{"formula": "InCu7O4", "sg": "C2/m", "xc": "r2SCAN", "calculated bandgap energy [eV]": 0.65}
{"formula": "rhombohedral Bi", "sg": "R-3m", "measured": "volume = 35.38 Å³/atom (diffraction)", "xc": "PW91", "V/N [Å3/atom]": 36.7}
{"formula": "SiC₄", "sg": "R3m, #160", "xc": "GFN1-xTB (tight binding)", "V/N [Å3/atom]": 7.6}
{"formula": "Mg8CoNiO10", "sg": "P1", "xc": "PBE+U", "highest spin moment of any atom [μB]": 2.700}
{"formula": "MoW₂O₉", "sg": "Cmmm, #65", "case": "under uniaxial strain of +3% in the [001] direction, other dimensions fixed", "xc": "PBE0", "calculated bandgap energy [eV]": 1.87}
{"formula": "Ta2NbC3", "sg": "P-6m2", "xc": "PBEsol", "mean density of states in a window of roughly ±0.4 eV centred on EF [states/eV per atom]": 0.438}
{"formula": "rosiaite (lead metaantimonate)", "case": "+2.4% biaxial (101̄0) strain at constant perpendicular cell length", "xc": "r2SCAN", "average nearest-neighbor distance [Å]": 2.077, "minimum first-shell coordination distance d_min of Pb [Å]": 2.627, "distance from Pb to its farthest first-shell neighbor [Å]": 2.659}
{"formula": "Ge₃Se₂S₄", "sg": "P1̄, #2", "xc": "WC", "remark": "doubtful: it includes the strain energy of another functional's geometry", "enthalpy of formation [eV per atom]": -0.31}